DFT results

According to DFT (PBEsol), a neutral C vacancy (site 1 of 2) in TaC (space group P63mc) (32-atom cell, Ta-rich) has a formation energy of 1.22 eV.
According to HSE06@PBE, a neutral Te-on-Se antisite defect (Te_Se) in Ga4Te3Se (space group P3m1, no. 156) (32-atom supercell) (remark: doubtful) has a calculated widest gap near the Fermi level of 0.816 eV.
According to DFT (PBEsol), Bi2TaNbO8 (space group Pm) has a density of 8.152 g/cm³, a mean distance to the nearest neighbour of 2.046 Å, a lattice constant a of 4.560 Å, a lattice constant b of 3.213 Å, a lattice constant c of 11.40 Å and a β of the conventional cell of 90.11 °.
According to LDA (VWN), a two-dimensional crystal of Sc2SeTe2 (space group R-3m, no. 166) (2-layer) (remark: doubtful: the gap is so narrow that the bands may be crossed or inverted) has a calculated smallest direct gap of 0.841 eV.
According to Stillinger-Weber (force field), Zn4Se2STe (space group Pmm2, no. 25) has a volume of 23.5 Å³ per atom.
Measurements on AlN (P63mc) find an ionisation energy of 9.5 eV (air-exposed epitaxial film, unchanged after sputter and anneal, synchrotron ARUPS). At the PBE+D3(BJ) level, 3C-aluminum nitride(110) surface (9.3 Å thick film) shows an ionization energy of 5.66 eV.
According to DFT (r2SCAN), a neutral As vacancy (site 4 of 4) in Ga5As4Sb (space group Cm) (30-atom cell) has a calculated gap between filled and empty levels of 0.000 eV.
At the PBE0@PBE level, a two-dimensional crystal of Sn3MgO4 (space group I4mm, no. 107) (1 layer thick) shows a calculated smallest direct gap of 4.152 eV.
According to PET-OMAD-S (machine-learned potential), NbTa2Ge6(001) surface (space group C222, no. 21) (20.5 Å thick film) has a surface energy of 1.75 J/m².
According to r2SCAN+rVV10, neutral interstitial H (H_i) in Ti2NiMnO6 (space group R3, no. 146) (40-atom supercell) (remark: doubtful: the moment doesn't fit the electron count, so bands are partly filled on this k-mesh) has a net spin moment of the cell of 11.7 μB and a largest spin moment on one atom of 3.953 μB.
At the DFT (PBE) level, Ge incorporated on the In sublattice (Ge_In) (site 2 of 5) in In5PAs4 (space group Cm, no. 8) (sublattice concentration 1/15) (remark: doubtful: it includes the strain energy of another functional's geometry) shows a substitution energy of 0.89 eV.
According to DFT (PBE), I incorporated on the Te sublattice (I_Te) in SnGeSeTe (space group R3m, no. 160) (sublattice concentration 1/7) (remark: doubtful) has a substitution energy of 0.16 eV.
According to rev-vdW-DF2, a neutral Se-site vacancy (V_Se) (next to 3 W) in MoWSe2Te2 (space group P3m1, no. 156) (24-atom supercell at +2.25% (0001) epitaxial strain) has a mean outward shift of the defect site's first shell of neighbours of -0.105 Å and a largest shift of a host atom of 0.129 Å.
According to PET-OMAD-S (machine-learned potential), BiPt2Lu2Sb (space group R3m, no. 160) has an elastic constant C44 of 49.15 GPa, a Poisson's ratio (Hill average) of 0.290, a longitudinal speed of sound in a polycrystal of 3.595 km/s, a transverse speed of sound in a polycrystal of 1.956 km/s and an elastic Debye temperature of 227.8 K.
At the DFT (r2SCAN) level, a neutral Al-site vacancy (V_Al) (next to 3 As and 1 Sb) in Al2Ga3As2Sb3 (space group Cm, no. 8) (30-atom supercell) shows a calculated widest gap near the Fermi level of 0.270 eV and a calculated gap between filled and empty levels of 0.000 eV.
According to rigid-ion Morse (force field), TiZrSi2O8 (space group P-4m2, no. 115) has a volume of 22.1 Å³ per atom.
Experiment gives Si0.5Ge0.5 (alloy, amorphous) an optical gap of 1.45 eV (film, hydrogenated a-Si,Ge:H, about 50 at.% Ge, glow discharge, Tauc plot). According to HSE06@PBE, 2H-SiGe(11-20) surface (5.9-Å-thick slab passivated with hydrogen) has a calculated band gap of 2.85 eV.
In the lab, GeSe (Pnma) shows an electron affinity of 4.27 eV (ionisation energy less the band gap). At the HSE06@PBE level, a two-dimensional crystal of alpha-germanium monoselenide (space group Pnma, no. 62) (1 layer thick) shows an electron affinity of 3.17 eV.
Experimentally, SiO2 (P43212) has a = 4.97, c = 6.92 Å (α cristobalite) and a density of 2.26 g/cm³ (cristobalite, X-ray density, phase in fly ash sintered at 1200 C, X-ray diffraction). At the DFT (PBE) level, low cristobalite (silicon dioxide) shows a lattice constant a of 5.092 Å, a lattice constant c of 7.111 Å, a density of 2.165 g/cm³, a mean distance to the nearest neighbour of 1.625 Å and a shortest distance between two atoms of 1.625 Å.
At the DFT (PBEsol) level, fluorite-type CuAl2(110) surface (8.1 Å thick film) shows a mean distance to the nearest neighbour of 2.476 Å, a distance between the film's outermost nuclei of 6.084 Å and a shortest distance between two atoms of 2.471 Å.
At the DFT (PBEsol) level, Li3NbS4 (space group P-43m) shows a static dielectric constant of 4.1.
At the HSEsol level, wurtzite boron phosphide(10-10) surface (8.3 Å thick film) shows an ionization energy of 5.64 eV.
At the DFT (PBEsol) level, Sn2CdCl6 (space group P-31m, no. 162) (remark: doubtful) shows a static dielectric constant of 20.4.
In the lab, SnS (Pnma) shows a band gap of 1.05 eV (alpha-SnS, orthorhombic Pnma). At the HSEsol level, alpha-SnS (space group Pnma) shows a calculated widest gap near the Fermi level of 1.208 eV and a calculated gap between filled and empty levels of 1.208 eV.